When FeSi₄P₄ (P1, #1) (temperature: 300) is calculated with r2SCAN meta-GGA, the largest eigenvalue of κ_lat (r2SCAN, phonon BTE, T = 300 K) is 48.70 W/m·K, the lattice contribution to the thermal conductivity at room temperature (directional average, single isotope per element, r2SCAN + BTE) is 44.88 W/m·K, the 4-phonon to total scattering rate ratio for heat-carrying modes (phonon BTE, r2SCAN, 300 K) is 2.6 %, the mean free path above which phonons carry half of the heat at room temperature (Boltzmann transport, r²SCAN) is 153.3 nm, the aa component of the lattice thermal conductivity tensor at room temperature (BTE with r2SCAN force constants) is 45.38 W/m·K and the κ_ph(300 K) parallel to b from the Peierls–Boltzmann equation at the r²SCAN level is 44.15 W/m·K.
When MgAgAs-type LuNiSb (temperature: 300) is calculated with r2SCAN meta-GGA, the largest eigenvalue of κ_lat (r2SCAN, phonon BTE, T = 300 K) is 11.21 W/m·K, the lattice contribution to the thermal conductivity at room temperature (directional average, single isotope per element, r2SCAN + BTE) is 11.43 W/m·K, the 4-phonon to total scattering rate ratio for heat-carrying modes (phonon BTE, r2SCAN, 300 K) is 5.8 %, the mean free path above which phonons carry half of the heat at room temperature (Boltzmann transport, r²SCAN) is 51.9 nm, the aa component of the lattice thermal conductivity tensor at room temperature (BTE with r2SCAN force constants) is 11.21 W/m·K and the κ_ph(300 K) parallel to b from the Peierls–Boltzmann equation at the r²SCAN level is 11.21 W/m·K. As measured, it has a thermal conductivity of 5.9 W/(m K) (polycrystal, 300 K, less the electrons' part, laser flash).